First-principles data

| formula | symmetry | system | experiment | functional | result |
|---|---|---|---|---|---|
| LaY2Si6 | R-3m | - | - | r²SCAN-L | density of states within about 0.2 eV of the Fermi level 0.621 states/eV per atom |
| YHf2N3 | P-3m1 | - | - | DFT (r2SCAN) | density of states within about 0.2 eV of the Fermi level 0.239 states/eV per atom; Drude plasma energy (mean over directions) 6.769 eV; Drude plasma energy (in the basal plane) 6.776 eV; Drude plasma energy (along c) 6.755 eV; resistivity times mean free path, ρλ (mean over directions) 10.58 10⁻¹⁶ Ω m²; resistivity times mean free path, ρλ (in the basal plane) 10.30 10⁻¹⁶ Ω m² |
| La2Pt3Si | Pmm2 | - | - | AM05 | density of states within about 0.2 eV of the Fermi level 0.550 states/eV per atom |
| RhPtNiAl3 | P3m1 | under biaxial strain of -1.5% in the (0001) plane | - | DFT (LDA) | density of states within about 0.2 eV of the Fermi level 0.504 states/eV per atom |
| Ga2Al2N3As | P3m1 | under biaxial strain of +2% in the (0001) plane | - | LAK | density of states within about 0.2 eV of the Fermi level 0.073 states/eV per atom |
| Na5Ge2 | R-3m | - | - | DFT (LDA) | density of states within about 0.2 eV of the Fermi level 0.239 states/eV per atom |
| MgPt2In | P4/mmm | in the MgNi2In lattice | - | rev-vdW-DF2 | density of states within about 0.2 eV of the Fermi level 0.388 states/eV per atom; mean Fermi velocity 7.748 10⁵ m/s |
| hexagonal Fe3Sn | - | - | ordered moment 2.2 μB (for Fe, saturation magnetisation) | BLYP | density of states within about 0.2 eV of the Fermi level 0.619 states/eV per atom; spin polarisation near the Fermi level -8.81 %; largest spin moment on one atom 2.382 μB |